Simulation summary

With r2SCAN, we obtain for a CsTl₃Se₂(001) slab (space group C2/m, no. 12) a surface formation energy of 0.12 J m⁻².

With r2SCAN, we obtain for a Ca₂Ni₃O₈(311̄) slab (space group C2/m, no. 12) (spin polarization neglected) an IP of 5.91 eV.

With r2SCAN, we obtain for a Zr₃Si(001) slab (space group P4₂/n, no. 86) a surface formation energy of 1.84 J m⁻².

With DD-r²SCANH, we obtain for KLiF₂ (space group P4/nmm, no. 129) a calculated band gap E_g of 12.93 eV.

Calculations on pyrochlore Lu₂Ru₂O₇ with HSE06 yield a calculated band gap E_g of 1.56 eV.

Calculations on Sr7Al16SnSi16O64 (space group P-3) with r2SCAN yield a formation energy per atom of -3.21 eV atom⁻¹.

Calculations on CuBe₂InS₄ (space group I4̄2m, no. 121) with r²SCAN, without spin-orbit coupling, over all directions yield an effective mass of electrons of 0.32 m_e.

With r2SCAN, we obtain for Eu₃GeO (space group Imma, no. 74) a formation energy per atom of -1.65 eV atom⁻¹.

With r²SCAN+rVV10, we obtain for TaBSe (space group Cmcm, no. 63) an atomic volume of 14.8 Å^3/atom.

With r2SCAN, we obtain for Y2Ru2Si (space group C2/c) a mass density of 6.91 g/cc, an energy relative to competing phases of 43 meV/atom, an E_coh per atom of 5.72 eV atom⁻¹ and a density of states at the Fermi energy of 0.43 per eV per atom.

Calculations on ilmenite cadmium titanate with HSE06 yield a calculated direct gap E_g^dir of 4.74 eV. As measured, CdTiO3 (R-3) has a band gap of 4.03 eV (film, 174.85 nm, UV-Vis transmission).

With r²SCAN+rVV10, we obtain for Cu2MgSiTeSe3 (space group Cm) a net magnetic moment μ of 0.00 μ_B/atom.